Calculated properties

optB88-vdW gives La2YAl3O9 [Cmmm] ((001) biaxial strain, ε = +1.6%) a directional harmonic mean hole mass ⟨1/mh*⟩⁻¹ of 0.873 m0.
PBE predicts that Mg2ZrSnO6 [Fm-3m] (remark: doubtful) has a directional harmonic mean hole mass ⟨1/mh*⟩⁻¹ of 1.609 m0.
PBEsol predicts that C15 HfV2 has an E_f of 0.03 eV atom⁻¹.
vdW-DF-cx gives In5GaP6 [P-4m2] ([001] axis strained uniaxially by +2%) a mean atomic volume of 25.4 A^3/atom.
HSEsol predicts that Cu4GaNbO8 [I-4m2] has a net spin moment of 0.29 Bohr magnetons per atom.
rev-vdW-DF2 gives VMoSi4 [F222] (cell parameters taken from TiMoSi4) a density of electronic states g(E) within roughly 0.2 eV on either side of the Fermi level of 0.567 states/eV per atom.
PBE predicts that TaCo [P-6m2] has a mean atomic volume of 14.6 A^3/atom.
PBE predicts that In7P6As [Imm2] ([001] axis strained uniaxially by -1%) has an a-axis lattice constant of 4.250 Å, a lattice constant b of 29.74 Å, a unit-cell parameter c of 5.922 Å, a density ρ of 4.723 g/cc, a mean nearest-neighbour distance of 2.581 Å and a minimum first-shell distance around P of 2.572 Å.
r2SCAN predicts that wurtzite CdS ((10-10) biaxial strain, ε = +1%) has a theoretical band gap Eg of 1.45 eV. Measurements on unstrained CdS (wurtzite, P63mc) find a band gap of 2.41 eV (direct).
PET-OMat-S (machine-learned potential) predicts that Ta2NbP3 [P-62m] has a compression modulus of 157 GPa.
GW (G0W0@PBE) gives baddeleyite-type HfO2 ((100) biaxial strain, ε = -1.5%) a theoretical band gap Eg of 5.50 eV. In the lab, unstrained HfO2 (P21/c) shows a band gap of 5.9 eV.
LDA predicts that ordered CdSn0.5Ge0.5O3 [R3] (remark: doubtful) has a directional harmonic mean hole mass ⟨1/mh*⟩⁻¹ of 2.398 m0.
r2SCAN predicts that MoReS2Te2 [Imm2] ((010) biaxial strain, ε = +2%) has a theoretical band gap Eg of 0.00 eV.
PBE gives ordered GaAs0.25Sb0.75 [P-4m2] an a-axis lattice constant of 4.324 Å, a unit-cell parameter c of 12.18 Å, a density ρ of 5.244 g/cc and a mean nearest-neighbour distance of 2.630 Å.
PET-OMat-S (machine-learned potential) predicts that Sc2In3AlN6 [Cm] has an E_f of -0.64 eV atom⁻¹.
PBEsol gives ordered Ga0.75Al0.25As [P3m1] (uniaxial ε_[0001] = +3.6%, ε⊥ = 0) (remark: without LO-TO splitting) a highest Γ-point phonon frequency of 342 cm^-1.